Computed values

* tetragonal AgLaOS (P4/nmm): r²SCAN, of the electrons alone birefringence 0.077, refractive index (RI) 2.509
* LiLuO2 (R-3m): HSE06, of the electrons alone, at long wavelengths birefringence 0.178, refractive index (RI) 1.872
* wurtzite BP: HSE06, of the electrons alone, at long wavelengths birefringence 0.076, refractive index (RI) 2.880 [measured: BP (zincblende, F-43m): refractive index = 3.1 (visible range)]
* orthorhombic PON (Pnma): HSE06, of the electrons alone, at long wavelengths birefringence 0.231, refractive index (RI) 1.684
* CsClF2 (R-3m): HSE06, of the electrons alone, at long wavelengths birefringence 0.246, refractive index (RI) 1.536
* rhombohedral KLaS₂ (R3̄m): r²SCAN, of the electrons alone, at long wavelengths birefringence 0.262, refractive index (RI) 2.095
* KNaCa2(CO3)2F2 (P-3m1): HSE06, of the electrons alone, at long wavelengths birefringence 0.103, refractive index (RI) 1.444
* hexagonal BaCl₂ (P6̄2m): r²SCAN, of the electrons alone, at long wavelengths birefringence 0.021, refractive index (RI) 1.767 [measured: BaCl2 (monoclinic): refractive index = 1.7361 (single value)]
* trigonal Mg₃Sb₂ (P3̄m1): r²SCAN, of the electrons alone, at long wavelengths birefringence 0.216, refractive index (RI) 3.355
* cubic KTl₂InF₆ (Fm3̄m): HSE06, of the electrons alone, at long wavelengths birefringence 0.000, refractive index (RI) 1.570
* orthorhombic Pb₂SnF₆ (Pmc2₁): r²SCAN, of the electrons alone, at long wavelengths birefringence 0.065, refractive index (RI) 1.872
* K8Li6Be6GeF30 (Pm-3): r²SCAN, of the electrons alone, at long wavelengths birefringence 0.000, refractive index (RI) 1.300
* orthorhombic LiAl(CN₂)₂ (Pnnm): r²SCAN, of the electrons alone birefringence 0.548, refractive index (RI) 1.867
* rhombohedral Pb₃S₂I₂ (R3̄m): r²SCAN, of the electrons alone, at long wavelengths birefringence 0.425, refractive index (RI) 2.984
* tellurobismuthite (Bi₂Te₃): r²SCAN, of the electrons alone, at long wavelengths birefringence 0.997, refractive index (RI) 4.923 [measured: refractive index = 9.2 (single crystal, at 11000 nm, 118 K, infrared)]
* Lu2AsO4(N3) (P-1): r²SCAN, of the electrons alone, at long wavelengths birefringence 0.237, refractive index (RI) 1.921